{"formula": "SnCr2Ag2S6", "sg": "C2/m", "case": "C2/m order with 67% unlike pairs", "xc": "HSE06", "computed band gap [eV]": 1.92}
{"formula": "Zr2HfSe6", "sg": "P-31m", "case": "P-31m order with 67% unlike pairs", "xc": "r²SCAN0", "computed band gap [eV]": 1.97}
{"formula": "tin(IV) sulfide", "sg": "Fd-3m", "case": "+3.6% shear strain between [001] and [110]", "xc": "PBEsol+D3", "computed band gap [eV]": 1.08, "experiment": "SnS2 (P-3m1): band gap = 2.21 eV (single crystal, grown by chemical vapor transport)"}
{"formula": "Be2STe", "sg": "I-42d", "xc": "SCAN0", "computed band gap [eV]": 3.83}
{"formula": "Li2Al2SeS3", "sg": "Amm2", "case": "P1 order with 50% unlike pairs", "xc": "SOGGA11-X", "computed band gap [eV]": 3.59}
{"formula": "copper(I) hydride", "sg": "P63mc", "xc": "HSE06", "computed band gap [eV]": 1.37}
{"formula": "Ge4Si7C", "sg": "P3m1", "case": "-0.75% biaxial strain in the (0001) plane", "xc": "HISS", "computed band gap [eV]": 0.27}
{"formula": "beta-tin(II) sulfide", "case": "-1% biaxial strain in the (010) plane", "xc": "HSE06", "computed band gap [eV]": 0.48, "experiment": "unstrained SnS (orthorhombic (GeS-type, Pnma)): band gap = 1.16 eV (single crystal, 20 K, x-polarised optical absorption)"}